{"compound": "BaRh2Cd", "space_group": "Pmmn", "method": "PET-OMat-S (machine-learned potential)", "mean atomic volume [Å^3/atom]": 26.6}
{"compound": "NaTbSe2", "space_group": "R-3m", "method": "MACE-MPA-0 (machine-learned potential)", "mean atomic volume [Å^3/atom]": 26.4}
{"compound": "ordered CdS0.25Se0.5Te0.25", "space_group": "Amm2", "method": "PET-OMAD-S (machine-learned potential)", "mean atomic volume [Å^3/atom]": 28.7}
{"compound": "K4Si2As3P", "space_group": "Cm", "method": "DFT (PBEsol)", "mean atomic volume [Å^3/atom]": 28.3}
{"compound": "ordered Sr0.5Ca0.5O", "space_group": "I4_1/amd", "method": "vdW-DF-C09", "mean atomic volume [Å^3/atom]": 15.3}
{"compound": "ordered Si0.25Ge0.75O2", "space_group": "P2_12_12", "method": "r2SCAN meta-GGA", "mean atomic volume [Å^3/atom]": 14.5}
{"compound": "ScAg3AsPO8", "space_group": "Cm", "method": "rMS-RPBEl", "mean atomic volume [Å^3/atom]": 13.9}
{"compound": "NpRh3", "space_group": "R-3m", "method": "r2SCAN meta-GGA", "remark": "doubtful", "mean atomic volume [Å^3/atom]": 16.2, "measured": "NpRh3 (Pm-3m): volume 16.41 Å³/atom (diffraction)"}
{"compound": "Cu2PbS2Se", "space_group": "Cm", "method": "r2SCAN meta-GGA", "mean atomic volume [Å^3/atom]": 22.1}
{"compound": "Mn2Rh3Sb", "space_group": "P-3m1", "method": "r2SCAN meta-GGA", "mean atomic volume [Å^3/atom]": 15.0}
{"compound": "ZrNbVN", "space_group": "P4mm", "method": "r2SCAN meta-GGA", "mean atomic volume [Å^3/atom]": 14.2}
{"compound": "ordered Ba0.5Sr0.5Se0.75Te0.25", "space_group": "I4/mmm", "method": "vdW-DF-C09", "mean atomic volume [Å^3/atom]": 34.6}
{"compound": "W3Pd", "space_group": "Pm-3n", "method": "LAK", "mean atomic volume [Å^3/atom]": 15.9}
{"compound": "Zn4RuO6", "space_group": "R-3c", "method": "SevenNet-l3i5 (machine-learned potential)", "mean atomic volume [Å^3/atom]": 12.0}
{"compound": "Ru2Al3", "space_group": "Fmmm", "method": "DFT (PBEsol)", "mean atomic volume [Å^3/atom]": 13.5}
{"compound": "K3InBr4", "space_group": "I4/mmm", "method": "HSE06 hybrid DFT", "mean atomic volume [Å^3/atom]": 37.2}
{"compound": "rock-salt ScP", "space_group": "Fm-3m", "method": "r2SCAN-L", "mean atomic volume [Å^3/atom]": 18.7, "measured": "volume 18.74 Å³/atom (diffraction)"}
{"compound": "Ge2SbS3", "space_group": "P2_1/m", "method": "r2SCAN+rVV10", "mean atomic volume [Å^3/atom]": 23.6}
{"compound": "NiPdPt6Ge4", "space_group": "Pm", "method": "r2SCAN meta-GGA", "mean atomic volume [Å^3/atom]": 15.3}
{"compound": "MoW3Cr9", "space_group": "R3m", "method": "PET-OMat-S (machine-learned potential)", "mean atomic volume [Å^3/atom]": 13.1}
{"compound": "Mn2Sn3O8", "space_group": "C2/m", "method": "HSE06 hybrid DFT", "mean atomic volume [Å^3/atom]": 13.0}
{"compound": "TiCu2Al", "space_group": "Fm-3m", "method": "EAM (force field)", "mean atomic volume [Å^3/atom]": 14.5, "measured": "volume 13.66 Å³/atom (diffraction)"}
{"compound": "ordered ScZr0.5Ti1.5NbC4", "space_group": "C2/m", "method": "r2SCAN meta-GGA", "mean atomic volume [Å^3/atom]": 11.3}
{"compound": "ordered Mg0.5Cd0.5S", "space_group": "Pna2_1", "method": "HSE06 hybrid DFT", "mean atomic volume [Å^3/atom]": 24.0}